When Y4PSbBi2 (space group P2/m) is calculated with r2SCAN, the mass density is 6.666 g cm⁻³, the avg. NN distance r$_{NN}$ is 3.005 angstrom, the unit-cell parameter a is 7.508 angstrom, the lattice parameter b is 4.317 angstrom, the lattice parameter c is 7.540 angstrom and the lattice angle β of the conventional cell is 109.2 deg.
We ran optB88-vdW on NiCu$_2$Ir$_2$ (space group R-3m, rhombohedral) and found that its DOS within ~0.2 eV of E$_F$ is 0.932 states/eV per atom and its max. atomic spin moment m$_s$ is 0.084 Bohr magnetons.
When Zn$_2$Cd$_2$SSe$_3$ (space group P3m1, trigonal) is calculated with MACE-MPA-0 (machine-learned potential), the cell volume per atom is 26 Å3/atom.
When CuRu$_2$NbHf$_2$ (space group P4mm, tetragonal) is calculated with PET-OMat-S (machine-learned potential), the bulk modulus is 180 GPa.
We ran r²SCAN+SOC on AgAl7 (space group P4/mmm) (remark: doubtful) and found that its DOS within ~0.2 eV of E$_F$ is 0.348 states/eV per atom.
When TaCu3 (space group Pm-3m) (on the lattice of VCu3) is calculated with HSE12, the lowest zone-centre optic mode frequency (negative when imaginary) is 105.1 1/cm.
When Al$_5$InAsSb$_5$ (space group P3m1, trigonal) (pressure: 6 GPa) is calculated with PBEsol, the lowest zone-centre optic mode frequency (negative when imaginary) is 26.29 1/cm.
We ran r2SCAN on Al$_4$Ba$_2$Si$_3$Ge (space group P-4m2, tetragonal) and found that its cell volume per atom is 22 Å3/atom.
When Mo$_2$CaO$_4$ (space group I4$_1$/amd, tetragonal) (uniaxial [100] strain of +3.6%) is calculated with r2SCAN (remark: without LO-TO splitting), the top zone-centre optical mode is 588 1/cm.
When Al$_4$NiRhRu$_2$ (space group Pmm2, orthorhombic) (uniaxial [100] strain of -2%) is calculated with PBEsol, the λ$_{ep}$ is 0.097 and the 300 K electron mean free path is 35.36 nm.
We ran r2SCAN on ZnAgKS$_2$ (space group P2/c, monoclinic) and found that its static dielectric constant ε$_0$ is 12.
When CoAlSi (space group P21/m) is calculated with PBEsol, the formation enthalpy is -0.5 eV per atom.
We ran r2SCAN on InAuZr (space group P6$_3$mc, hexagonal) and found that its formation enthalpy is -0.5 eV per atom.
We ran LDA (VWN) on AlCuV$_2$ (space group I4/mmm, tetragonal) and found that its DOS within ~0.2 eV of E$_F$ is 0.784 states/eV per atom and its average band velocity magnitude at E$_F$ is 3.323 10⁵ m/s.
When MgHg2Cl6 (space group C2/m) is calculated with HSE06+D3(BJ), the formation enthalpy is -1.2 eV per atom.
We ran HSE06 on KBiO2 (space group C2/c) (+3% biaxial strain in the (010) plane, other dimensions held) and found that its calculated band gap is 2.8 eV.
We ran BEEF-vdW on In$_2$Ir$_2$Sr (space group I4/mmm, tetragonal) and found that its cell volume per atom is 23 Å3/atom.
When GeSi$_3$ (space group P-4m2, tetragonal) (+1.5% (001) biaxial strain, out-of-plane dimension fixed) is calculated with r2SCAN, the strain-induced change in total energy is 5.906 meV per atom and the mean in-plane stress σ$_∥$ (positive = tensile) is 3.058 GPa.
When Zn$_4$SSe$_2$Te (space group I-42m, tetragonal) (uniaxial [001] strain of -3%) is calculated with r²SCAN+rVV10+SOC, the calculated band gap is 1.7 eV.
We ran PBEsol on CuAgAsO$_4$ (space group I-4, tetragonal) (shear strain of +1.5% between the [100] and [001] directions) (remark: without LO-TO splitting) and found that its top zone-centre optical mode is 740 1/cm.
When Sr2RhZn (space group Amm2) is calculated with SCAN, the DOS within ~0.2 eV of E$_F$ is 0.475 states/eV per atom and the average band velocity magnitude at E$_F$ is 4.504 10⁵ m/s.
When NaBiS2 (space group R3m) is calculated with vdW-DF-cx, the calculated min. direct gap is 1.598 eV. As measured, NaBiS2 (alloy, Fm-3m) has a band gap of 1.4 eV (nanostructure, optical absorption).
When Al$_3$ZnFeMn (space group I4/mmm, tetragonal) is calculated with PBEsol, the polycrystalline shear wave velocity is 3.476 km s⁻¹ and the Θ$_D$ (elastic) is 494.8 K.
We ran HSE06 on AlPtPd$_2$ (space group P4/mmm, tetragonal) and found that its calculated band gap is 0.0 eV.
When CsMg₃ZnPAs₂ (space group No. 25) is calculated with LDA, the calculated band gap is 0.9 eV.
When Ga$_4$InP$_5$ (space group I-4, tetragonal) is calculated with PET-OMAD-S (machine-learned potential), the formation enthalpy is -0.4 eV per atom.
When Rh$_4$YCa (space group F-43m, cubic) is calculated with PET-OMAD-S (machine-learned potential), the bulk modulus is 151 GPa.
When SrS3 (space group Aea2) is calculated with PBEsol, the lowest zone-centre optic mode frequency (negative when imaginary) is 38.04 1/cm.
When Mg2HfTaN4 (space group P2/m) is calculated with PBEsol, the bulk modulus is 211 GPa.
When MgScBa (space group Imma, orthorhombic) is calculated with PET-MAD-S 1.6 (machine-learned potential), the Voigt–Reuss–Hill shear modulus is 11.58 GPa, the VRH-averaged elastic modulus E is 29.53 GPa, the ν (Hill average) is 0.275, the aggregate compressional wave velocity V$_P$ is 3.355 km s⁻¹, the polycrystalline shear wave velocity is 1.869 km s⁻¹ and the Θ$_D$ (elastic) is 190.3 K.
When In3Te4 (space group R-3m) (-0.75% uniaxial strain along [1-100]) is calculated with BEEF-vdW, the DOS within ~0.2 eV of E$_F$ is 0.242 states/eV per atom, the strain-induced change in total energy is 0.235 meV per atom and the stress along the uniaxial loading direction (positive for tension) is -0.352 GPa.
We ran SG4 on SnCuLuS$_3$ (space group P2$_1$/m, monoclinic) and found that its cell volume per atom is 20 Å3/atom.